rocksalt ytterbium arsenide was studied in rVV10, where its magnetic moment per atom equals 0.00 μB/atom.
CsCl-type TlBr [Pm-3m] (on the r2SCAN+rVV10 structure) was studied in r2SCAN+rVV10 with independent particles and G0W0's gap, where its high-frequency dielectric constant equals 5.22. In the lab, it shows an electronic permittivity of 5.4 (square of refractive index).
CdI2-type magnesium iodide [P-3m1] was studied in r2SCAN+D3, where its formation energy per atom equals -1.23 eV atom⁻¹. Experimentally, it has a formation enthalpy of -86 kcal/mol (298 K).
triphylite (lithium ferrophosphate) was studied in r2SCAN, where its unit-cell edge length a equals 10.291 angstrom, its unit-cell parameter b equals 5.991 angstrom and its c-axis length equals 4.675 angstrom. Experimentally, it has a = 10.332, b = 6.01, c = 4.692 Å (diffraction, on the paper's own axes).
monoclinic Ba2B6O13H4 [P2_1] was studied in PBEsol, where its computed lowest direct bandgap equals 5.44 eV.
scheelite-type lead(II) molybdate was studied in vdW-DF2, where its formation energy per atom equals -2.18 eV atom⁻¹. As measured, PbMoO4 (I41/a) has a formation enthalpy of -1051.9 kJ/mol (wulfenite, 298.15 K).
cubic lithium iodide was studied in optB86b-vdW, where its bulk modulus equals 22 GPa. Experiment gives it a bulk modulus of 17.27 GPa (rocksalt, 298 K, isothermal, from compiled elastic constants).
Within BEEF-vdW, with its ensemble's spread, orthorhombic Au2V [Cmcm] is found to have a formation energy per atom of 0.00 eV atom⁻¹.
Within revPBE, orthorhombic GaYBa2Te5 [Cmc2_1] is found to have a formation energy per atom of -1.33 eV atom⁻¹.
Within r2SCANh, paraelectric antimony sulfide iodide is found to have a computed band gap Eg of 2.43 eV. As measured, it has a band gap of 1.89 eV (paraelectric orthorhombic Pnma, single crystal, 300 K, optical absorption spectroscopy).
NbI5 [P-1] was studied in revPBE+D3, where its computed band gap Eg equals 0.58 eV. Experimentally, NbI5 (phase not stated) has a band gap of 1.0 eV.
β-GaS [P63/mmc] (on the r2SCAN+rVV10 structure) was studied in evGW0, where its computed band gap Eg equals 2.88 eV. In experiments on GaS (P63/mmc), the band gap is 2.5 eV.
zvyagintsevite (PbPd3) was studied in revPBE+D3, where its formation energy per atom equals -0.32 eV atom⁻¹. When it is measured, the formation enthalpy is -118.4 kJ/mol (high-temperature direct synthesis calorimetry).
Within r2SCAN+D3, rhombohedral BaLiB9O15 [R-3c] is found to have a formation energy per atom of -2.71 eV atom⁻¹.
monoclinic KSb5S8 [Pc] was studied in BLYP (remark: it relaxed far from the starting structure), where its mean atomic volume equals 34.5 A^3/atom.
Within G0W0@r2SCAN, tetragonal CsAuCl3 perovskite [I4/mmm] (on the r2SCAN+rVV10 structure) is found to have a computed lowest direct bandgap of 1.18 eV.
chalcopyrite lithium indium telluride (at the r2SCAN+rVV10 geometry) was studied in QSGW with the vertex, where its computed band gap Eg equals 2.85 eV. Experiment gives it a band gap of 1.46 eV (chalcopyrite).
Within PBE0, 1T-platinum(IV) sulfide (remark: it relaxed far from the starting structure; the highest of several in any direction) is found to have an ωLO(Γ) of 352 1/cm.
spinel Ti2LiO4 [Fd-3m] was studied in AM05, where its mean atomic volume equals 10.4 A^3/atom. In experiments on it, the volume is 10.55 Å³/atom (diffraction).
Within revPBE, filled skutterudite Ru4LaP12 is found to have a unit-cell edge length a of 8.137 angstrom. In the lab, it shows a = 8.056 Å.
Within rVV10, C40 TaSi2 [P6422] is found to have a unit-cell edge length a of 4.829 angstrom and a c-axis length of 6.621 angstrom. Measurements on it find a = 4.77, c = 6.55 Å (C40).
Within r2SCAN, SrHI3O9 [P21/c] is found to have an atomisation energy per atom of 3.31 eV atom⁻¹.
rocksalt ytterbium monotelluride was studied in r2SCAN, where its unit-cell edge length a equals 6.274 angstrom. As measured, YbTe (Fm-3m) has a = 6.36 Å.
orthorhombic Bi2I4O13 [P2_12_12_1] was studied in r2SCAN+D4, where its unit-cell edge length a equals 5.692 angstrom, its unit-cell parameter b equals 12.337 angstrom and its c-axis length equals 16.850 angstrom. In experiments on it, a = 5.683, b = 12.394, c = 16.849 Å (163 K, diffraction, on the paper's own axes).